DFT results

When a FeB-type ThSi(001) slab is calculated with r²SCAN, the surface energy σ is 1.1 J/m2.
When the (210) surface of rock-salt MnN (space group Fm-3m) is calculated with r²SCAN, the work function φ is 3.9 eV.
We ran HSE06 on AgGa₃As₂Se₂ (space group P4̄m2) and found that its calculated band gap is 0.9 eV.
We ran r²SCAN on V₆Mo₅Al (space group Immm) and found that its elastic shear modulus is 76 GPa and its Young's modulus is 205 GPa.
When B19 MoPt is calculated with revTPSS, the density ρ is 16.20 g cm⁻³ and the density of states at the Fermi level is 0.78 per eV per atom. In experiments on MoPt (phase not stated), the density is 15.7 g/cm³ (approximate).
We ran r2SCAN with spin-orbit coupling in second variation on CrO(PO4) (space group P4/n) (remark: hardly tested for such a crystal) and found that its orbital moment m_L of the most magnetic atom calculated with r²SCAN is -0.010 Bohr magnetons.
We ran r²SCAN on the (013) surface of SrNiPdBi2 (space group P21/m) (no spin) and found that its surface energy σ is 0.7 J/m2.
We ran r²SCAN on alpha-Sr3(PO4)2 (space group R-3m) and found that its bulk modulus B is 96 GPa. When it is measured, the bulk modulus is 89.5 GPa (powder, room-temperature synchrotron XRD in multianvil press to 20 GPa).